First-principles data

1. Ca and Hf co-doped wurtzite GaN (8.33% and 8.33% of cation sites, respectively), (0001) thin film under -2% biaxial strain, one quasirandom Ga40Ca4Hf4N48 supercell: PBEsol (remark: not checked against measurements) lattice constant a 3.201 Å, lattice constant c 5.307 Å
2. wurtzite AlN with Sc on 33.3% of the cation sites, (0001) film at -3% biaxial strain, one quasi-random Al32Sc16N48 cell: r2SCAN (remark: not checked against measurements) lattice constant a 3.166 Å, lattice constant c 5.179 Å
3. the 180° domain wall on (21-30) in wurtzite Zn0.833Mg0.167O, an IDB* with a kink every 2½ cells, whose step moves those kinks, one random arrangement of 216 sites: r2SCAN+rVV10 lattice constant a (of a single domain) 3.232 Å, lattice constant c (of a single domain) 5.179 Å
4. layered hexagonal (held flat) GaN with Sc on 16.7% of the cation sites, stress-free, one quasi-random Ga40Sc8N48 cell: PBEsol lattice constant a 3.381 Å, lattice constant c 4.612 Å
5. La-substituted wurtzite AlN (16.7% of all cation sites) with neighboring c-plane cation layers filled one by one, supercell of Al40La8N48, σ_ij = 0 for all components: HSE06 (remark: not checked against measurements) lattice constant a 3.227 Å, lattice constant c 5.278 Å
6. titanium copper phosphide TiCu2P in I4_1/amd, No. 141: r2SCAN lattice constant a 3.500 Å, lattice constant c 33.180 Å
7. Mg-substituted rutile TiO2 (8-f.u. supercell, 1 Mg_Ti, 1 oxygen vacancy), most energetically favorable configuration examined, (001) film with 0% biaxial misfit strain, symmetry Cm, ideal rutile parent-cell axes a ≤ b: LDA (remark: not checked against measurements) lattice constant a 4.565 Å, lattice constant b 4.565 Å, lattice constant c 2.952 Å, volume per formula unit 30.76 Å³, largest deviation of a cell angle from 90° 1.5 degrees
8. SrHfO3 perovskite, biaxially strained (110) film, ε = 0%, space group P-1, pseudo-cubic frame with a ≤ b: r2SCAN+rVV10 (remark: not checked against measurements) lattice constant a 4.071 Å, lattice constant b 4.079 Å, lattice constant c 4.075 Å, volume per formula unit 67.67 Å³, mean bond angle at the anions that join octahedra 157.5 degrees, largest deviation of a cell angle from 90° 0.1 degrees
9. perovskite SrHfO3 with 2 Y substituting for Hf and 1 O vacancy per 8 formula units, lowest-energy configuration found, zero stress, space group Pm, pseudocubic axes with a ≤ b ≤ c: LDA (remark: not checked against measurements) lattice constant a 4.045 Å, lattice constant b 4.079 Å, lattice constant c 4.089 Å, volume per formula unit 67.46 Å³, mean bond angle at the anions that join octahedra 153.6 degrees, largest deviation of a cell angle from 90° 0.7 degrees
10. 180° polarization domain wall on (11-20) in wurtzite-structure Ga0.625Sc0.375N, inversion domain boundary of armchair type, one random atomic arrangement on 240 sites, no configurational averaging: r2SCAN+rVV10 lattice constant a (of a single domain) 3.319 Å, lattice constant c (of a single domain) 5.172 Å
11. TiO2 in the anatase structure, epitaxial (101) film at -0.5% misfit strain, C2/m symmetry, axes referred to the undistorted anatase cell: LDA (remark: not checked against measurements) lattice constant a 3.753 Å, lattice constant b 3.724 Å, lattice constant c 9.434 Å, volume per formula unit 32.96 Å³, largest deviation of a cell angle from 90° 0.5 degrees
12. Be and Zr co-doped wurtzite AlN (16.7% and 16.7% of cation sites, respectively), relaxed lattice parameters and positions (zero stress), one Al32Be8Zr8N48 SQS, no configurational averaging: r2SCAN (remark: not checked against measurements) lattice constant a 3.177 Å, lattice constant c 4.919 Å
13. coherent periodic TiO2/ZrO2 multilayer in the anatase structure with (100)-oriented layers, 1 and 1 cation planes in turn, stress-free, space group P21/m, the ideal anatase cell's axes: PBEsol (remark: not checked against measurements) lattice constant a 3.917 Å, lattice constant b 3.845 Å, lattice constant c 10.114 Å, volume per formula unit 38.03 Å³, largest deviation of a cell angle from 90° 2.9 degrees
14. Mg and Hf co-doped wurtzite AlN (16.7% and 16.7% of cation sites, respectively), (0001) thin film under -2% biaxial strain, one quasirandom Al32Mg8Hf8N48 supercell: LDA (remark: not checked against measurements) lattice constant a 3.154 Å, lattice constant c 5.091 Å
15. Ruddlesden-Popper form of Ba2ZrO4, unstressed P42/ncm phase, ideal Ruddlesden-Popper setting with a ≤ b: PBEsol (remark: functionals give different space groups) lattice constant a 4.175 Å, lattice constant b 4.175 Å, lattice constant c 13.321 Å, volume per formula unit 116.10 Å³
16. layered hexagonal (held flat) Al0.83Sc0.17N with In on 2.08% of the cation sites, stress-free, one quasi-random Al39Sc8InN48 cell: LDA (remark: not checked against measurements) lattice constant a 3.352 Å, lattice constant c 4.189 Å
17. rutile-phase TiO2, (100) film strained 50% of the way to the lattice of RuO2, space group Pnn2, the ideal rutile cell's axes: PBEsol (remark: not checked against measurements) lattice constant a 4.582 Å, lattice constant b 4.530 Å, lattice constant c 3.016 Å, volume per formula unit 31.30 Å³
18. B-substituted wurtzite Al0.67Sc0.33N (16.7% cation-site substitution), (0001) thin film under +2% biaxial strain, one quasirandom Al24Sc16B8N48 supercell: PBEsol (remark: not checked against measurements) lattice constant a 3.287 Å, lattice constant c 4.714 Å
19. 180° polarization domain wall on (21-30) in wurtzite-structure Al0.917Y0.083N, IDB* structure, kink-kink separation 2.5 cells, kink-mediated wall motion using the existing kinks, one random occupation of 216 sites: r2SCAN+rVV10 lattice constant a (of a single domain) 3.161 Å, lattice constant c (of a single domain) 5.038 Å
20. lutetium aluminum silicide Lu2AlSi2 in Immm, No. 71, axes labelled in order of increasing length, a to c: r2SCAN lattice constant a 3.997 Å, lattice constant b 5.622 Å, lattice constant c 8.396 Å; vs lab value: a = 4.001, b = 5.662, c = 8.416 Å (single crystal, single-crystal X-ray diffraction, on the paper's own axes)
21. polar o-HfO2 co-doped on the cation sublattice with Lu (3.12%) and Nb (3.12%), relaxed lattice parameters and positions (zero stress), one Hf30LuNbO64 SQS, no configurational averaging: r2SCAN+rVV10 (remark: not checked against measurements) lattice constant a 5.234 Å, lattice constant b 5.021 Å, lattice constant c 5.046 Å
22. cubic rocksalt (B1) AlN with 16.7% erbium substitution on the cation sublattice, relaxed lattice parameters and positions (zero stress), one Al40Er8N48 SQS, no configurational averaging: LDA (remark: not checked against measurements) lattice constant a 4.186 Å
23. zinc-blende-type GaN alloyed with Y at a cation fraction of 8.33%, relaxed lattice parameters and positions (zero stress), one Ga44Y4N48 SQS, no configurational averaging: LDA (remark: not checked against measurements) lattice constant a 4.516 Å
24. orthorhombic Pca2₁ HfO2, (011) layer biaxially strained by -3%: LDA (remark: not checked against measurements) lattice constant a 5.027 Å, lattice constant b 4.992 Å, lattice constant c 4.988 Å